Simulation summary

Calculations on beta-GaAlO3 with HSE06 hybrid DFT yield a calculated electronic band gap of 5.3 eV. Experiment gives GaAlO3 (alloy, R-3c) a band gap of 6.45 eV (film, XPS energy-loss onset).

Calculations on rhombohedral AlBN2 (R3m) (at 1.5 gigapascals) with DFT-LDA yield a calculated electronic band gap of 2.9 eV.

With MS2, we obtain for monoclinic PbMg2GeP2As2 (C2) (remark: doubtful: it includes the strain energy of another functional's geometry) an E_form of -0.2 eV/atom.

Calculations on rhombohedral ZnZr2N (R-3m) with r2SCAN meta-GGA yield an average DOS within approximately ±0.2 eV of the Fermi level of 0.463 states/eV per atom, an average vF of 4.006 10⁵ m/s, an intraband plasma frequency ωp (isotropic average) of 3.925 eV, an intraband plasma frequency ωp (E ∥ ab) of 4.169 eV, a free-carrier plasma energy in the c direction of 3.386 eV and a directionally averaged resistivity–mean free path product of 15.63 10⁻¹⁶ Ω m².

Calculations on rhombohedral Nb2TaC2 (R-3m) with BEEF-vdW yield an E_form of -0.6 eV/atom.

Calculations on orthorhombic Pt2Ir (Immm) with r2SCAN meta-GGA yield an average DOS within approximately ±0.2 eV of the Fermi level of 1.570 states/eV per atom and an average vF of 3.831 10⁵ m/s.

With MACE-MPA-0 (machine-learned potential), we obtain for orthorhombic Ni5Mn (Cmmm) an average volume per atom of 11 Å3/atom.

With GFN1-xTB (tight binding), we obtain for monoclinic Mo2WS2Se4 (Cm) (-1.2% uniaxial strain parallel to [010]) an average volume per atom of 18 Å3/atom.

Calculations on PdNiSn4 (P4/mmm) (at 6 GPa) with LDA (VWN) yield an average DOS within approximately ±0.2 eV of the Fermi level of 0.419 states/eV per atom.

Calculations on BaZnGe (P63/mmc) (+2.4% biaxial strain in the (0001) plane, other dimensions held) with HSEsol yield a calculated electronic band gap of 0.0 eV.

Calculations on Au3ZnAl2 (P4/mmm) with DFT (PBEsol) yield an elastic constant C33 of 197.5 GPa, an elastic constant C44 of 52.15 GPa, an intraband plasma frequency ωp (isotropic average) of 7.539 eV, an intraband plasma frequency ωp (E ∥ ab) of 8.112 eV, a free-carrier plasma energy in the c direction of 6.238 eV and a directionally averaged resistivity–mean free path product of 10.92 10⁻¹⁶ Ω m².

Calculations on monoclinic Nb3Li2NaO6 (Cm) with PET-OMAD-S (machine-learned potential) yield a lowest Γ-point phonon frequency excluding acoustic modes (imaginary reported as negative) of 166.4 cm⁻¹.

Calculations on trigonal Al4N2PAs (P3m1) (constrained to the Ga4N2PAs lattice) with HSE06 hybrid DFT yield a calculated electronic band gap of 0.0 eV.

With DFT (PBEsol), we obtain for tetragonal Ga2NiFe5 (I4/mmm) ((100) in-plane biaxial strain of -2%) a magnetic moment of 1.4 μB/atom.

With r2SCAN meta-GGA, we obtain for orthorhombic VLiMgO4 (Cmcm) (at 5 gigapascals) a lattice parameter a of 5.542 angstrom, a b-axis lattice constant of 8.460 angstrom, a cell parameter along the c axis of 6.118 angstrom, a mass per unit volume of 3.385 g/cc and a mean distance to the closest neighbouring atom of 1.775 angstrom. In experiments on VLiMgO4 (Cmcm), a = 5.628, b = 8.612, c = 6.238 Å (293 K, diffraction, on the paper's own axes).

Calculations on tetragonal AlAgCl4 (I-4) with SG4 yield an E_form of -1.1 eV/atom.

With MACE-MPA-0 (machine-learned potential), we obtain for rhombohedral Sn4Se7S (R3m) a S-wave velocity of the polycrystalline material of 1.911 km s⁻¹ and a Debye temperature from elastic wave velocities of 209.6 K.

With EAM (force field), we obtain for L12 AgPt3 (Pm-3m) (+0.8% uniaxial strain parallel to [001]) (remark: without LO-TO splitting) a highest Γ-point phonon frequency of 188 cm⁻¹.

Calculations on Au2NiIn (I-4m2) with DFT (PBEsol) (remark: without LO-TO splitting) yield a highest Γ-point phonon frequency of 168 cm⁻¹.

Calculations on Au2ZnSnS3Se (P1) with r²SCAN+SOC yield an electron band mass of 0.57 m0.

Calculations on γ-Si3N4 (Fd-3m) ((111) in-plane biaxial strain of +3%) with non-SCC DFTB (tight binding) (remark: without LO-TO splitting) yield a highest Γ-point phonon frequency of 751 cm⁻¹. Measurements on unstrained Si3N4 (beta, P63/m) find a highest zone-centre phonon of 1045 cm⁻¹ (ceramic, 300 K, micro-Raman).

With DFT (PBEsol), we obtain for triclinic CdZn3Be2SeS3Te2 (P1) an average electronic part of the relative permittivity of 7.164 and an isotropically averaged refractive index n(λ → ∞) of 2.677.

With EAM (force field), we obtain for orthorhombic MoWTaAg (Cmm2) a K0 of 189 GPa.

Calculations on orthorhombic Al2SrO4 (Pnma) (at 2.5 gigapascals) with r2SCAN meta-GGA yield a maximum first-shell bond length around strontium of 2.584 angstrom and a (V − V0)/V0 of -1.306 %.